Cs2NaGaF6 [Fm-3m] | PBEsol | V/N 16.2 Å3/atom
CSi3 [R3m] | PBE | V/N 14.8 Å3/atom
CuAu-ordered Ga0.5In0.5P, under biaxial strain of +2.4% in the (001) plane | GFN1-xTB (tight binding) | V/N 24.6 Å3/atom
ordered Sn0.25Ge0.625Si0.125 [C2] | GFN1-xTB (tight binding) | V/N 25.6 Å3/atom
MgCu2-type ZrV2 | WC | V/N 16.0 Å3/atom [expt.: volume 17.15 Å³/atom (diffraction)]
NbWMoS6 [Cm] | GFN1-xTB (tight binding) | V/N 16.7 Å3/atom
LiFeGeO4 [P6_222] | PBE+U | V/N 15.8 Å3/atom
Sr2NiTeO6 [I4/m] | PBEsol (remark: not the ground state) | V/N 12.3 Å3/atom [expt.: Sr2NiTeO6 (C2/m): volume 12.33 Å³/atom (diffraction)]
Al2BiAs [P-4m2] | r²SCAN | V/N 27.1 Å3/atom
Ni3B (trinickel boride) [Pnma], uniaxial strain ∥ [010]: -2.4% | r²SCAN | V/N 9.1 Å3/atom [expt.: unstrained Ni3B (Pnma): volume 9.48 Å³/atom (293 K, diffraction)]
TiO2 (titanium(IV) oxide) [Pca2_1], at p = 6 GPa | GFN1-xTB (tight binding) | V/N 8.8 Å3/atom [expt.: TiO2 (P42/mnm) at ambient pressure: volume 10.39 Å³/atom (diffraction)]
Cu3Ge (tricopper germanide) [P-6m2], under biaxial strain of -0.75% in the (0001) plane | PBEsol | V/N 12.7 Å3/atom